r2SCAN+rVV10 gives LiF a volume of 7.8 Å³/atom. As measured, it has a volume of 8.17 Å³/atom (diffraction). r2SCAN predicts that rhombohedral NiHg₂O (space group R3m) has a volume of 17.1 Å³/atom. r2SCAN predicts that monoclinic Zn₄Ta₂O₉ (space group C2/c) has a volume of 11.7 Å³/atom. r2SCAN gives rhombohedral Ti₂₆Ta₃Nb₃N₃₂ (space group R32) a volume of 9.7 Å³/atom. r2SCAN predicts that monoclinic Pb₂WO₅ (space group C2/m) has a volume of 17.6 Å³/atom. r2SCAN gives hexagonal Ti₂CdN (space group P6₃/mmc) a volume of 14.2 Å³/atom. r2SCAN gives trigonal HfTa₂Co₂CuInSn₂ (space group P3m1) a volume of 17.9 Å³/atom. r2SCAN+U+rVV10 predicts that trigonal CaNi₇O₁₄ (space group P3̄) has a volume of 11.6 Å³/atom. r2SCAN+U predicts that monoclinic Ba₇BiCu₄Ir₄O₂₄ (space group Pc) has a volume of 13.3 Å³/atom. r2SCAN predicts that TaAl3 (space group Pm-3m) has a volume of 15.7 Å³/atom. Experiment gives TaAl3 (I4/mmm) a volume of 15.75 Å³/atom (293 K, diffraction). r2SCAN gives orthorhombic YMg₂Pd₃ (space group Cmmm) a volume of 17.8 Å³/atom. r2SCAN predicts that orthorhombic Fe₃B₄ (space group Immm) has a volume of 7.7 Å³/atom. r2SCAN gives orthorhombic Ir₃GeSi₂ (space group Pnma) a volume of 14.6 Å³/atom. r2SCAN predicts that orthorhombic OsSiAsP (space group Pnma) has a volume of 16.4 Å³/atom. r2SCAN gives trigonal Cu₄ScSe₄ (space group P3̄m1) a volume of 19.1 Å³/atom. r2SCAN predicts that Ca3MgCdO5 (space group Cm) has a volume of 12.8 Å³/atom. r2SCAN gives triclinic Mg₁₄Rh₆IrCu₂₁ (space group P1̄) a volume of 14.5 Å³/atom. r2SCAN+rVV10 gives orthorhombic KLiO (space group Cmce) a volume of 14.2 Å³/atom. r2SCAN gives hexagonal NiZn₃ (space group P6₃/mmc) a volume of 12.6 Å³/atom. r2SCAN gives Ca12Si3O16(OH)4 (space group P-4) a volume of 12.1 Å³/atom. r2SCAN+rVV10 gives triclinic Li₃Zn₄In₂AlS₁₀ (space group P1) a volume of 20.5 Å³/atom. r2SCAN+rVV10 gives triclinic Li₂Sn₃O₇ (space group P1̄) a volume of 11.8 Å³/atom. r2SCAN+rVV10 predicts that LaInSb (space group P4/nmm) has a volume of 32.4 Å³/atom. r2SCAN predicts that hexagonal Pd₂Ge (space group P6̄2m) has a volume of 15.1 Å³/atom.